BLYP gives anatase (titania) (+2.25% shear strain between [001] and [100]) a hole conductivity effective mass (directional harmonic mean) of 1.521 m_e, a total energy per atom referenced to zero strain of 1.021 meV atom⁻¹ and a shear stress of 1.065 GPa. As measured, unstrained TiO2 (anatase, I41/amd) has a hole mass of 0.8 m_e.
DFT (PBEsol) gives KNiO6I (P312) (remark: doubtful) a hole conductivity effective mass (directional harmonic mean) of 4.290 m_e.
r2SCAN meta-GGA predicts that α-BFO (+1% biaxial strain in the (11-20) plane) (remark: doubtful) has a hole conductivity effective mass (directional harmonic mean) of 1.664 m_e.
DFT-LDA gives CaSrAs$_4$O$_8$ (Cm) a hole conductivity effective mass (directional harmonic mean) of 1.089 m_e.
WC predicts that cristobalite-type germania (P4$_1$2$_1$2) has a hole conductivity effective mass (directional harmonic mean) of 2.709 m_e.
AM05 gives orthorhombic BTO a hole conductivity effective mass (directional harmonic mean) of 1.171 m_e.
r2SCAN meta-GGA predicts that rubidium dibromoiodide (RbIBr$_2$) (R$\bar{3}$m) (remark: doubtful) has a hole conductivity effective mass (directional harmonic mean) of 2.083 m_e.
TASK predicts that C$_{12}$H$_{12}$S$_4$ (P2$_1$/c) (at 1 GPa) has a hole conductivity effective mass (directional harmonic mean) of 0.808 m_e.
r2SCAN meta-GGA gives SrMgO4 (C2) (+1% biaxial strain in the (100) plane) a hole conductivity effective mass (directional harmonic mean) of 1.813 m_e, a median energy of optical transitions of 10.09 eV, a total energy per atom referenced to zero strain of 1.224 meV atom⁻¹ and an avg. in-plane stress (+ = tension) of 1.923 GPa.
r²SCAN+D3(BJ) gives C32H34N2O2S2 (P-1) (at 4.5 GPa) (remark: doubtful: two programs disagree under rVV10) a hole conductivity effective mass (directional harmonic mean) of 4.934 m_e.
DFT (PBEsol) gives CdLi$_2$SiTe$_4$ (P1) a hole conductivity effective mass (directional harmonic mean) of 0.455 m_e.
MN15-L gives TiZr$_3$O$_8$ (P$\bar{4}$3m) (+2.4% biaxial strain in the (001) plane) (remark: doubtful) a hole conductivity effective mass (directional harmonic mean) of 2.471 m_e.
r²SCAN+D3(BJ) gives C10H8 (P21/c) (at 0.5 GPa) (remark: doubtful) a hole conductivity effective mass (directional harmonic mean) of 2.247 m_e.
rVV10 gives C$_4$H$_4$N$_6$S$_5$ (P2$_1$/c) a hole conductivity effective mass (directional harmonic mean) of 1.787 m_e, a Voigt–Reuss–Hill shear modulus of 14.12 GPa, an E$_{VRH}$ of 35.19 GPa and a ν$_H$ of 0.246.
r²SCAN+D3(BJ) predicts that GaAlTe$_2$ (Cm) (+1.5% biaxial strain in the (001) plane) has a hole conductivity effective mass (directional harmonic mean) of 0.286 m_e, a total energy per atom referenced to zero strain of 3.751 meV atom⁻¹ and an avg. in-plane stress (+ = tension) of 1.265 GPa.
rMS-RPBEl gives Si (C2/m) (+3.6% biaxial strain in the (010) plane, other dimensions held) a hole conductivity effective mass (directional harmonic mean) of 0.288 m_e. In experiments on unstrained Si (Fd-3m), the hole mass is 0.52 m_e (density-of-states, heavy and light bands, split-off band excluded).
r2SCAN meta-GGA gives BaPdS2 (Cmcm) (remark: doubtful) a hole conductivity effective mass (directional harmonic mean) of 1.153 m_e.
r²SCAN+D3(BJ) gives ZrHf$_4$S$_{10}$ (C2/m) (+4.5% shear strain between [010] and [001]) a hole conductivity effective mass (directional harmonic mean) of 0.790 m_e, a total energy per atom referenced to zero strain of 7.755 meV atom⁻¹ and a shear stress of 2.472 GPa.
r²SCAN+D3(BJ) predicts that tungsten diselenide (WSe$_2$) (P$\bar{6}$m2) (at 8 GPa) has a hole conductivity effective mass (directional harmonic mean) of 1.006 m_e. Experimentally, WSe2 (1H monolayer, P63/mmc) has a hole mass of 0.4 m_e (monolayer, doped, scanning SET compressibility).
r²SCAN+rVV10 gives C22F14 (P21/c) a hole conductivity effective mass (directional harmonic mean) of 1.625 m_e.
DFT (PBEsol) predicts that PbRb$_2$Te$_2$ (Ibam) (+0.75% biaxial strain in the (001) plane) has a hole conductivity effective mass (directional harmonic mean) of 1.649 m_e, a total energy per atom referenced to zero strain of 0.410 meV atom⁻¹ and an avg. in-plane stress (+ = tension) of 0.202 GPa.
DFT (PBEsol) gives zinc diphosphide (ZnP$_2$) (Pna2$_1$) (at 5 GPa) a hole conductivity effective mass (directional harmonic mean) of 0.368 m_e. When ZnP2 (P21/c) at ambient pressure is measured, the hole mass is 4.27 m_e (along a, exciton reflectivity and transmission spectra).
DFT (PBEsol) predicts that Zn$_2$RbBr$_5$ (C2) (on the lattice of RbZn2I5) (remark: doubtful) has a hole conductivity effective mass (directional harmonic mean) of 3.089 m_e.
vdW-DF2 predicts that hexaiododisilane (SiI$_3$) (R$\bar{3}$) has a hole conductivity effective mass (directional harmonic mean) of 1.745 m_e, a Voigt–Reuss–Hill shear modulus of 5.77 GPa, an E$_{VRH}$ of 14.74 GPa, an elastic tensor component C$_{11}$ of 22.07 GPa and an elastic tensor component C$_{12}$ of 7.55 GPa.